DFT results

Zr6C3N2 (C2/m) by GGA-PBEsol (remark: without LO-TO splitting) -> maximum zone-center phonon frequency (no LO-TO splitting) 644 1/cm
InGaB2Sb4 (Amm2) by GGA-PBEsol -> lowest zone-centre optic mode frequency (negative when imaginary) 16.73 1/cm
CsZn4P3 (P4/mmm), -1.2% uniaxial strain parallel to [001] by HSEsol -> calculated direct gap E$_{g}$,dir 0.734 eV
Ga3BP3Sb (Amm2), on the lattice of Al3BP3Sb by GGA-PBEsol -> lowest zone-centre optic mode frequency (negative when imaginary) 75.44 1/cm
Y$_{4}$Hf$_{3}$ZrPb$_{4}$ (C2/m) by MS-PBEl (remark: doubtful: it includes the strain energy of another functional's geometry) -> ΔH$_{f}$ -0.43 eV per atom
LaCoNiP$_{2}$ (I$\bar{4}$m2), +2% biaxial strain in the (001) plane, other dimensions held by HSE12 (remark: doubtful: it relaxed to a cell whose proportions differ from the given one's by over 8%) -> mean density of states in a window of roughly ±0.2 eV centred on E$_{F}$ 0.301 states/eV per atom, spin polarization near E$_{F}$ -1.01 %, maximum spin magnetic moment on a single atom 1.906 μ_B, strain energy per atom 10.87 meV per atom, mean in-plane stress σ$_{∥}$ (positive = tensile) 5.129 GPa
BaCaAu$_{2}$AsP (C2/m) by GGA-PBEsol -> Voigt–Reuss–Hill shear modulus 36.93 GPa, Hill-averaged Young's modulus 93.75 GPa, ω$_{max}$(Γ) of the simulation cell 283.6 1/cm, E$_{mix}$ (ref. BaCaAu$_{2}$As$_{2}$ and BaCaAu$_{2}$P$_{2}$, both P$\bar{3}$m1) 0.351 meV per atom, Poisson's ratio (Voigt–Reuss–Hill average) 0.269, polycrystalline longitudinal elastic wave velocity v$_{l}$ 3.803 km s⁻¹
SeTe$_{2}$ (P1) by HSE06+D3 (remark: without LO-TO splitting) -> maximum zone-center phonon frequency (no LO-TO splitting) 197 1/cm
GaBAs$_{2}$ (P$\bar{4}$m2), at 12 GPa by r²SCAN -> lowest zone-centre optic mode frequency (negative when imaginary) 104.8 1/cm, isotropic average of the lattice thermal conductivity tensor at 300 K 76.41 W/mK, 300 K lattice thermal conductivity (LTC) transverse to the c axis 82.28 W/mK, lattice thermal conductivity in the c direction at 300 K 64.66 W/mK, κ$_{l}$,avg (300 K, no isotope scattering) 80.21 W/mK
Cu$_{4}$O$_{3}$ (I4$_{1}$/amd) by WC -> mean density of states in a window of roughly ±0.4 eV centred on E$_{F}$ 0.453 states/eV per atom, spin polarization near E$_{F}$ 3.64 %, maximum spin magnetic moment on a single atom 0.232 μ_B; vs measured: ordered moment 0.46 μB (single crystal, for Cu, single-crystal neutron diffraction)
InAlBSb3 (Cm) by GGA-PBEsol -> lowest zone-centre optic mode frequency (negative when imaginary) 41.33 1/cm
Zn2SSe (I-42d) by HSE (remark: without LO-TO splitting) -> maximum zone-center phonon frequency (no LO-TO splitting) 306 1/cm
wurtzite GaN (P63mc), -2% biaxial strain in the (10-10) plane by GLLB-SC -> calculated direct gap E$_{g}$,dir 3.343 eV; vs measured: unstrained GaN (wurtzite, P63mc): band gap 3.3 eV
CdHgZn$_{2}$Te$_{3}$Se (Cm) by DFT-LDA (remark: doubtful: it includes the strain energy of another functional's geometry) -> ΔH$_{f}$ -0.31 eV per atom
YHfZr (P3m1) by GGA-PBEsol -> mean atomic volume 24.2 Å³ per atom
LiSbS2 (Pnma) by r²SCAN+D3(BJ)-ATM -> mean atomic volume 21.9 Å³ per atom
SrCaB4C4 (I422) by SG4 (remark: doubtful) -> ε(0) 21.9
In$_{2}$Ga$_{2}$AlAs$_{5}$ (I$\bar{4}$m2) by GGA-PBEsol -> ΔH$_{f}$ -0.27 eV per atom
MgCu2SiS4 (Pmn21), +1% biaxial strain in the (001) plane by r²SCAN -> d$_{max}$ from Cu to its first coordination shell 2.334 Å, out-of-plane strain normal to (001) -0.683 %
Sc$_{2}$InAl$_{3}$N$_{6}$ (Pm) by HSE -> ΔH$_{f}$ -1.20 eV per atom
K3AgO2 (Ibam) by GGA-PBEsol (remark: without LO-TO splitting) -> maximum zone-center phonon frequency (no LO-TO splitting) 439 1/cm
Na$_{2}$LiS$_{3}$ (Cm) by r²SCAN -> CBM effective mass 0.72 m_0
MgZnO$_{2}$ (P$\bar{4}$m2), +2% biaxial strain in the (001) plane by HSE -> calculated direct gap E$_{g}$,dir 3.465 eV; vs measured: MgZnO2 (alloy, P63mc): band gap 4.5 eV (film)
LiAlTe$_{2}$O$_{8}$ (C2/m) by MS-PBEl -> mean atomic volume 13.8 Å³ per atom
InGaAl2P4 (P-4m2, tetragonal) by SCAN -> mean atomic volume 21.6 Å³ per atom
Nb2Ag (I4/mcm), on the lattice of Nb2Pd by HSE (remark: doubtful: the average over energy may be far from the value at the Fermi level itself, and can even change the other way) -> mean density of states in a window of roughly ±0.2 eV centred on E$_{F}$ 0.832 states/eV per atom
Rb$_{2}$LiRhBr$_{6}$ (P$\bar{3}$m1), +3% uniaxial strain along [11-20] by r²SCAN -> lowest zone-centre optic mode frequency (negative when imaginary) 21.17 1/cm, ⟨ε$_{∞}$⟩ 3.368, long-wavelength refractive index n$_{∞}$ averaged over polarisation directions 1.835
Ti$_{6}$Al$_{3}$C$_{2}$N (Cm), +1.2% biaxial strain in the (010) plane by GGA-PBEsol -> lowest zone-centre optic mode frequency (negative when imaginary) 161.1 1/cm
V$_{5}$In (Cmmm) by r²SCAN -> mean density of states in a window of roughly ±0.4 eV centred on E$_{F}$ 0.860 states/eV per atom
Ga$_{2}$Al$_{2}$PAs$_{3}$ (Fmm2), +0.75% biaxial strain in the (001) plane by r²SCAN+D4 -> lowest zone-centre optic mode frequency (negative when imaginary) 97.37 1/cm, ⟨ε$_{∞}$⟩ 9.343, long-wavelength refractive index n$_{∞}$ averaged over polarisation directions 3.057
HgGa$_{2}$SnAs$_{4}$ (I$\bar{4}$2m) by HSE -> calculated direct gap E$_{g}$,dir 0.164 eV
Hg$_{4}$SSe$_{2}$Te (P$\bar{4}$m2) by PET-MAD-S 1.6 (machine-learned potential) -> lowest zone-centre optic mode frequency (negative when imaginary) 16.85 1/cm